Computed values

In experiments on SrCuO2 (Cmcm), the optical gap is 1.42 eV (roughly, for light polarised along the Cu–O chains, at 300 K, by optical absorption and photoreflectance, on a single crystal). With PBEsol+DMFT, we obtain for SrCuO2 (Cmcm) (+2.25% shear strain between [001] and [100]) a calculated bandgap energy of 1.4 eV.

Calculations on BaCu4Se3 (Cmcm) (+1.5% (100) biaxial strain) with DFT-PBEsol yield a calculated bandgap energy of 0.0 eV.

With PBEsol+DMFT, we obtain for WTiSSe2Te (P3m1) a calculated bandgap energy of 0.0 eV.

Calculations on CoFe5GeMn (Pm) with DFT-r2SCAN yield a calculated bandgap energy of 0.0 eV.

With BEEF-vdW, we obtain for HLaSe (P-6m2) (with the lattice vectors of LuSeH) a calculated bandgap energy of 2.1 eV.

When ZnSnSb2 (I-42d) is measured, the band gap is 0.4 eV (chalcopyrite). With BEEF-vdW, we obtain for ZnSnSb2 (I-42d) a calculated bandgap energy of 0.0 eV.

Calculations on Ag2CeN2 (P-3m1) (+2.4% (0001) biaxial strain) with DFT-r2SCAN (remark: doubtful: the gap is so narrow that the bands may be crossed or inverted) yield a calculated bandgap energy of 0.1 eV.

With DFT-HSE06, we obtain for Al2Rh2Y (I4/mmm) a calculated bandgap energy of 0.0 eV.